formula, symmetry, case, functional, remark, result, observed
monoclinic BCu3O5, P21/c, -, r2SCAN+U, -, V/N 10.0 Å^3/atom, -
rhombohedral O3SiSr, R-3m, -, r2SCAN, -, "lattice thermal conductivity along the most conductive direction at 300 K (BTE, r2SCAN) 9.11 W m-1 K-1", -
WMo2O6, P21/c, "temperature: 300, mass of: W, mass: 96.0", "Boltzmann equation in r2SCAN, with W's mass set to 96", "without scattering by electrons; metallic, and in good metals electrons carry most of the heat; the lattice part leaves out scattering by electrons, so may be too high", "orientation-averaged phonon thermal conductivity at 300 K from the Boltzmann transport equation using r²SCAN and a modified mass for one element 33.68 W m-1 K-1; phonon thermal conductivity κ_ph in the highest-κ direction at 300 K, from the Boltzmann equation with r2SCAN and a modified mass for one element 36.37 W m-1 K-1; κ_lat along the lowest-conductivity axis (T = 300 K, BTE, r²SCAN, mass of one atomic species changed) 31.09 W m-1 K-1; ratio of κ_ph along the most conductive direction to that along the least conductive at 300 K with one element assigned a different mass (Boltzmann transport, r²SCAN meta-GGA) 1.17; direction-averaged κ_L at 300 K without isotope scattering (r2SCAN phonon BTE, modified atomic mass for one element) 34.73 W m-1 K-1; lattice thermal conductivity along the a axis at 300 K from the Boltzmann transport equation in r2SCAN with the atomic mass of one element changed 34.23 W m-1 K-1", -
Y3SbO7, Cmcm, -, r2SCAN, -, optical dielectric constant 3.92; lowest Γ-point optical vibrational wavenumber 50 cm^-1; highest zone-centre vibrational frequency including the LO shift 798 cm^-1; mean polar phonon frequency 80 cm^-1, -
orthorhombic GaO6Sm3, Cmc21, -, r2SCAN, -, "maximum thickness-mode coupling k_t² for longitudinal bulk acoustic waves 0.2 %; maximum longitudinal piezoelectric strain coefficient 2.6 pC/N; e_33,max 0.25 C/m2; largest thin-film transverse piezoelectric coefficient e31,f 0.38 C/m2; maximum longitudinal piezoelectric voltage coefficient 20.8 mV m/N; maximum energy harvesting figure of merit e31,f²/ε 1.2 GPa", -
triclinic As8Ba, P-1, -, G0W0@r2SCAN, -, G₀W₀ onset energy for fast impact ionization by hot electrons 3.99 eV; computed G0W0 band gap used for the impact ionization rates 1.06 eV; hole energy at the onset of rapid impact ionization from G₀W₀ 3.6 eV; G0W0 electron lifetime at 15 eV above the CBM 0.46 fs, -
Ti3ZnB4, Pmmm, -, r2SCAN, -, net spin moment 0.00 μB per atom, -
rhombohedral As4CdGa4S, R3m, -, "r2SCAN, at 300 K with vibrations", -, r2SCAN volume at 300 K including vibrational effects 23.37 Å^3/atom, -
MgFe2O4, Cmcm, -, "a learned potential, harmonic, on a structure that the potential relaxed and DFT didn't", -, "minimum optical mode frequency at Γ from a machine-learning force field (MLFF, imaginary modes negative) 62 cm^-1; maximum phonon frequency at Γ from a machine-learned interatomic potential (no NAC) 666 cm^-1; lowest phonon frequency at cell-doubling wavevectors from a machine-learning potential (negative if imaginary) 44 cm^-1; largest imaginary phonon frequency from a machine-learning potential (given as negative, 0 if none) 0 cm^-1; upper limit of the phonon spectrum predicted by an ML potential 677 cm^-1; first moment of the normalised phonon DOS from a machine-learned potential 361 cm^-1", -
cubic MgSe8Zn7, F-43m, -, Boltzmann equation in the hybrid HSE06, -, "κ_L,max/κ_L,min at 300 K (HSE06, BTE) 1.00; HSE06 Boltzmann-transport lattice thermal conductivity κ_l along the poorest-conducting direction at 300 K 12.56 W m-1 K-1; mean frequency-normalised phonon linewidth at 300 K from HSE06 Boltzmann transport 0.90 %; average lattice thermal conductivity at 300 K from the Boltzmann transport equation (HSE06) 12.56 W m-1 K-1; HSE06 mean lattice thermal conductivity κ_lat at 300 K including boundary scattering in 20 nm grains 3.18 W m-1 K-1", -
scheelite-type AgO4Re, -, -, r2SCAN+rVV10, -, V/N 13.5 Å^3/atom, "volume = 14.18 Å³/atom (297 K, diffraction)"
orthorhombic GeO8Ti3, Cmmm, -, DD-r2SCANH with spin-orbit coupling, -, computed bandgap energy 3.39 eV, -
MgCu2-type Zn2Zr, -, -, r2SCAN, -, formation energy -0.37 eV per atom, formation enthalpy = -148 kJ/mol (298 K)
monoclinic Bi3S6Sc, P21/m, "temperature: 900, bands: hse06, carriers: holes, doping: 19", strained cells' stresses (r2SCAN+rVV10), -, longitudinal modulus M passed to AMSET 81 GPa, -
SrZrSi2O7, P21/c, -, HSE06, -, computed E_g^dir 6.77 eV, -
cubic Zr, Fm-3m, -, r2SCAN, -, "ρ_ph(300 K) along the best-conducting direction (r2SCAN, SOC-corrected where applicable) 34.18 μΩ·cm", -
tetragonal AsBeLi, P4/nmm, -, "r2SCAN with the gap of HSE06, with independent particles", -, maximum principal index of refraction at λ = 1550 nm 2.98, -
orthorhombic La2S5Sb, Pbam, -, HSE06, -, calculated density 5.12 g/cm^3; energy above the convex hull of competing phases 35 meV/atom, -
sulvanite Cu3NbSe4, P-43m, -, r2SCAN, -, calculated density 5.48 g/cm^3; energy above the convex hull of competing phases -94 meV/atom; cohesive energy per atom 4.14 eV per atom, -
olivine-type Al2MgS4, -, -, r2SCAN, -, ε_∞ (r2SCAN) 4.96, -
tetragonal Ag3Hf, P4/nmm, -, r2SCAN, -, "RMS Fermi velocity v_F,rms 6.90 10⁵ m/s; plasma energy along the a direction 5.22 eV; b-axis plasma energy ħω_p 5.22 eV; c-axis plasma energy ħω_p 4.67 eV", -
tetragonal CdMgTe2, P-4m2, -, r2SCAN+rVV10, without LO-TO splitting, highest optical phonon frequency at Γ 260 cm^-1, -
tetragonal Au3RbSn4, P4/mmm, -, r2SCAN, -, net spin moment 0.00 μB per atom, -
In4SnS8, R3m, -, HSEsol, -, formation energy -0.63 eV per atom, -